Simulation summary

| Crystal | Symmetry | Case | Theory | Remark | Result | experiment |
|---|---|---|---|---|---|---|
| Bi<sub>2</sub>STeCl<sub>2</sub> | P3m1 | - | HSE06+D3 | - | calculated band-gap energy 1.62 eV | - |
| MgAuP (magnesium gold phosphide) | P4/nmm | - | r2SCAN | - | mean atomic volume 17.8 Å3/atom | - |
| HfSiGe<sub>2</sub>O<sub>8</sub> | Cmm2 | - | PET-MAD-S 1.6 (machine-learned potential) | - | mean atomic volume 9.7 Å3/atom | - |
| intermetallic Ti<sub>4</sub>NbCo | P4/mmm | - | PBEsol | - | mean atomic volume 15.4 Å3/atom | - |
| intermetallic CoV | Pm-3m | - | vdW-DF2 | - | mean atomic volume 12.8 Å3/atom | - |
| intermetallic Ni<sub>2</sub>Ga<sub>2</sub>Sn | P-3m1 | ε<sub>biax</sub> = -3% in the (0001) plane | HSE03 | - | near-Fermi-level density of states (DOS, window half-width ≈ 0.2 eV) 0.203 states/eV per atom; E<sub>strain</sub> 20.34 meV atom⁻¹; mean in-plane stress (negative in compression) -7.476 GPa | - |
| NaGaVO<sub>4</sub> (sodium gallium vanadium oxide) | I-4 | - | PBEsol | - | near-Fermi-level density of states (DOS, window half-width ≈ 0.2 eV) 0.603 states/eV per atom; spin polarisation in the vicinity of the Fermi level 100 %; shear modulus (VRH average) 15.81 GPa; E<sub>VRH</sub> 42.15 GPa; elastic modulus C<sub>11</sub> 63.71 GPa; elastic modulus C<sub>12</sub> 33.07 GPa | - |
| Cu<sub>4</sub>P (copper phosphide) | I4/m | fixed Cu<sub>4</sub>As cell | HSE06 | without LO-TO splitting | highest optical phonon frequency at Γ 183 cm-1 | - |
| ordered Ti<sub>3</sub>Ge<sub>0.5</sub>Si<sub>0.5</sub> | P-6m2 | - | PBEsol | - | calculated band-gap energy 0.00 eV | - |
| ordered Ca<sub>0.8</sub>Sr<sub>0.2</sub>O | I4/m | - | PBEsol | - | elastic modulus C<sub>33</sub> 215.0 GPa; elastic modulus C<sub>44</sub> 70.35 GPa; ν<sub>H</sub> 0.225; polycrystalline longitudinal sound velocity 7.385 km s⁻¹; transverse elastic wave velocity in the polycrystal 4.399 km s⁻¹; elastic-constant Debye temperature T<sub>D</sub> 598.7 K | - |
| In4P2AsSb | P3m1 | - | PET-OMat-S (machine-learned potential) | - | mean atomic volume 29.7 Å3/atom | - |
| Cd<sub>2</sub>Mg<sub>4</sub>S<sub>5</sub>Se | R3m | - | r2SCAN+D3(BJ) | - | mean atomic volume 23.8 Å3/atom | - |
| Cd2MgTe3 | Imm2 | - | r2SCAN | - | mean atomic volume 34.7 Å3/atom | - |
| SnO | Pmn21 | +2.25% shear strain between [100] and [010] | GLLB-SC | - | calculated band-gap energy 2.55 eV | unstrained SnO (P4/nmm): band gap 0.7 eV |
| intermetallic Ta<sub>4</sub>WV | P4/mmm | - | PBEsol | - | bulk modulus 220 GPa | - |
| intermetallic Fe<sub>2</sub>Co | P-3m1 | under biaxial strain of +3% in the (0001) plane, other dimensions fixed | r2SCAN | without LO-TO splitting | highest optical phonon frequency at Γ 290 cm-1 | - |
| manganese disulfide (MnS<sub>2</sub>) | R-3m | ε<sub>biax</sub> = +2.4% in the (0001) plane | HSE06 | - | largest single-site spin moment (m<sub>max</sub>) 3.493 Bohr magnetons | unstrained MnS2 (pyrite, Pa-3): ordered moment 5 μB (for Mn) |
| YNi2GeP | I4mm | - | PBEsol | - | formation energy per atom -0.96 eV per atom | - |
| Li<sub>3</sub>TaSSe<sub>3</sub> | R3m | - | r2SCAN | doubtful | orientationally averaged effective hole mass (harmonic average) 1.714 m_e | - |
| YAlF<sub>6</sub> (yttrium aluminum fluoride) | Fm-3m | - | HSE06 | - | ρ<sub>calc</sub> 3.037 g/cm³; average nearest-neighbor distance 1.853 Å; length of lattice vector a 7.951 Å; average of the 6 shortest interatomic distances from the Al site 1.808 Å | - |
| intermetallic Cd<sub>3</sub>Pt<sub>4</sub>Cu | I4/mmm | - | PET-OMAD-S (machine-learned potential) | - | shear modulus (VRH average) 52.08 GPa; E<sub>VRH</sub> 141.6 GPa; elastic modulus C<sub>11</sub> 218.9 GPa; elastic modulus C<sub>12</sub> 130.5 GPa; elastic modulus C<sub>13</sub> 150.3 GPa; elastic modulus C<sub>33</sub> 215.7 GPa | - |
| Ta2CSi | Pmn21 | - | PBEsol | without LO-TO splitting | highest optical phonon frequency at Γ 750 cm-1 | - |
| AgCoPd2As2 | P-4m2 | - | AM05 | - | calculated band-gap energy 0.00 eV | - |
| Ag<sub>2</sub>SnSb<sub>2</sub> (silver tin antimonide) | R-3m | - | LDA (VWN) | - | near-Fermi-level density of states (DOS, window half-width ≈ 0.2 eV) 0.496 states/eV per atom | - |
| Cs2NaAlF6 | Fm-3m | - | r2SCAN | without LO-TO splitting | highest optical phonon frequency at Γ 531 cm-1 | - |
| Mg<sub>3</sub>SSe<sub>2</sub> | Immm | pressure: 5 GPa | HSE06 | - | calculated band-gap energy 3.03 eV | - |
| HfTiVSi<sub>6</sub> (hafnium titanium vanadium silicide) | Cm | - | PET-OMAD-S (machine-learned potential) | doubtful: it relaxed to a cell whose proportions differ from the given one's by over 8%; without LO-TO splitting | highest optical phonon frequency at Γ 354 cm-1 | - |
| Mn<sub>5</sub>Si (manganese silicide) | R32 | - | r2SCAN | doubtful | elastic modulus C<sub>44</sub> 81.97 GPa; ν<sub>H</sub> 0.244 | - |
| intermetallic Hg<sub>3</sub>Zn<sub>2</sub>Al | Cmmm | - | LDA | - | near-Fermi-level density of states (DOS, window half-width ≈ 0.2 eV) 0.321 states/eV per atom | - |
| Zr<sub>2</sub>As (zirconium arsenide) | I4/mmm | - | PET-OMat-S (machine-learned potential) | - | mean atomic volume 19.9 Å3/atom | - |
| MnFePtGa | F-43m | - | HSE06 | - | total magnetic moment per atom 1.76 μB per atom | - |
| CdSiSb2 | I-42d | - | HSE06 | - | calculated E<sub>g</sub>^dir 0.818 eV | - |